DFT results

Q: What does PET-OMAD-S (machine-learned potential) give for Zr₃WGe₃Si₅ (P2)?
A: The atomic volume is 15.9 Å^3/atom.

Q: What does PBE+U give for Cs₃MnFe₂F₉ (P6₃/mmc)?
A: The atomic volume is 17.3 Å^3/atom.

Q: What does EAM (force field) give for W6Mo (R-3)?
A: The atomic volume is 15.9 Å^3/atom.

Task: estimate the PBE result for CoVC2 (Pnma).
Answer: atomic volume 8.1 Å^3/atom

Q: What does r²SCAN give for matlockite-type BaFCl (P4/nmm)?
A: The atomic volume is 23.3 Å^3/atom.
As measured, it has a volume of 23.56 Å³/atom (diffraction).

Task: estimate the MACE-MPA-0 (machine-learned potential) result for SrPbTi₂O₆ (Imm2).
Answer: atomic volume 12.7 Å^3/atom

Q: What does PET-OMAD-S (machine-learned potential) give for Co₂Al₅ (P6₃/mmc) (biaxially strained by -3% in the (0001) plane)?
A: The atomic volume is 12.9 Å^3/atom.
In experiments on unstrained Co2Al5 (P63/mmc), the volume is 13.67 Å³/atom (diffraction).

Task: estimate the r2SCAN+D3(BJ) result for GeSi₂C₃ (P3m1).
Answer: atomic volume 10.8 Å^3/atom

Q: What does r²SCAN give for Li₂InPb (Fm3̄m) (biaxially strained by +1% in the (001) plane)?
A: The atomic volume is 20.7 Å^3/atom.

Task: estimate the PBE result for Au₂PbSnO₄ (P3̄m1) (at 5 GPa).
Answer: atomic volume 16.6 Å^3/atom

Task: estimate the PBEsol result for Zr₃VO₈ (Pm3̄m) (at 2 GPa).
Answer: atomic volume 10.2 Å^3/atom

Q: What does SevenNet-l3i5 (machine-learned potential) give for Ba₂SrO₃ (P3̄m1)?
A: The atomic volume is 20.5 Å^3/atom.

Q: What does GFN1-xTB (tight binding) give for Ga₄AsN₃ (P4̄3m)?
A: The atomic volume is 15.2 Å^3/atom.

Q: What does rev-vdW-DF2 give for Hf₅Pt₃Si₈ (Pm)?
A: The atomic volume is 16.5 Å^3/atom.

Q: What does PET-MAD-S 1.6 (machine-learned potential) give for lanthanum sesquicarbide (I4̄3d) (biaxially strained by +0.8% in the (001) plane)?
A: The atomic volume is 17.2 Å^3/atom.
Experiment gives unstrained La2C3 (I-43d) a volume of 17.14 Å³/atom (diffraction).

Task: estimate the r²SCAN result for Ga₂BSb₃ (P3m1) (at 1.5 GPa).
Answer: atomic volume 24.7 Å^3/atom

Task: estimate the PBE result for Ni₆MgAlC₂ (P4/mmm) (biaxially strained by +3% in the (001) plane).
Answer: atomic volume 11.4 Å^3/atom

Q: What does PBEsol give for La₂CoSnO₆ (P4/mmm)?
A: The atomic volume is 12.3 Å^3/atom.

Q: What does PET-MAD-S 1.6 (machine-learned potential) give for TlGeN2 (P63/mmc) (at 3 GPa)?
A: The atomic volume is 15.6 Å^3/atom.

Task: estimate the PET-OMat-S (machine-learned potential) result for ordered Hf₀.₄Zr₀.₂Ti₀.₄N (R3m).
Answer: atomic volume 11.0 Å^3/atom

Q: What does r²SCAN give for CaCH2O3Cl (C2/m) (+1% biaxial strain in the (001) plane)?
A: The atomic volume is 11.9 Å^3/atom.
In the lab, unstrained CaCH2O3Cl (C2/m) shows a volume of 11.88 Å³/atom (diffraction).

Task: estimate the PET-OMat-S (machine-learned potential) result for CsCdClI2 (Pmmm).
Answer: atomic volume 39.2 Å^3/atom

Task: estimate the PBE result for ordered Cd₀.₅Zn₀.₅O (Cm) (biaxially strained by +1.5% in the (001) plane).
Answer: atomic volume 14.8 Å^3/atom

Task: estimate the PET-OMAD-S (machine-learned potential) result for C15 ScAl₂ (Fd3̄m) (uniaxial strain ε = -0.75% along [111]).
Answer: atomic volume 17.7 Å^3/atom